We ran GGA-PBEsol on FePdNi2 (R3m) (-3% uniaxial strain along [0001]) and found that its volume is 11.7 Å³ per atom.

When Ru2Co4NiPt (P2/m) (-1.5% biaxial strain in the (010) plane) is calculated with GGA-PBE, the volume is 12.2 Å³ per atom.

When InGaO3 (R-3c) is calculated with GGA-PBEsol, the volume is 10.8 Å³ per atom. Measurements on InGaO3 (P63/mmc) find a volume of 11.42 Å³/atom (diffraction).

When Pd₅Ti (F4̄3m, #216) is calculated with EAM (force field), the volume is 16.0 Å³ per atom.

When 3R-AlCuO₂ is calculated with GGA-PBE, the volume is 10.3 Å³ per atom. When it is measured, the volume is 10.04 Å³/atom (diffraction).

When CrLi₂O₂F (C2/m, #12) is calculated with PBE+U, the volume is 9.0 Å³ per atom.

When NbPb₂InO₆ (P4/mmm, #123) is calculated with GGA-PBEsol, the volume is 13.7 Å³ per atom.

When Au₂Ag₂TeSe (Amm2, #38) is calculated with PW91 (remark: doubtful: it relaxed to a cell whose proportions differ from the given one's by over 8%), the volume is 25.1 Å³ per atom.

When ZnSnO2 (I4mm) is calculated with DFT-LDA, the volume is 15.5 Å³ per atom.

We ran GGA-PBE on Sc₂GeSnO₇ (Cm, #8) and found that its volume is 13.8 Å³ per atom.

We ran GGA-PBEsol on ZrSc₂SrO₆ (R32, #155) and found that its volume is 12.5 Å³ per atom.

We ran PET-MAD-S 1.6 (machine-learned potential) on ilmenite-type SnCaO₃ (pressure: 12 GPa) and found that its volume is 12.4 Å³ per atom. Experiment gives SnCaO3 (R-3) at ambient pressure a volume of 13.29 Å³/atom (diffraction).

We ran GGA-PBE on GdRuNiSi2 (I-4m2) (+0.75% uniaxial strain along [001]) and found that its volume is 16.0 Å³ per atom.

We ran PET-OMat-S (machine-learned potential) on GaAl5P3Sb3 (Cm) and found that its volume is 25.3 Å³ per atom.

When GaP (R3̄m, #166) (under biaxial strain of -0.5% in the (112̄0) plane) is calculated with MACE-MPA-0+D3(BJ) (machine-learned potential), the volume is 19.9 Å³ per atom. In experiments on unstrained GaP (F-43m), the volume is 20.24 Å³/atom (diffraction).

We ran PBE+U on VGdB₄ (Pbam, #55) and found that its volume is 10.2 Å³ per atom.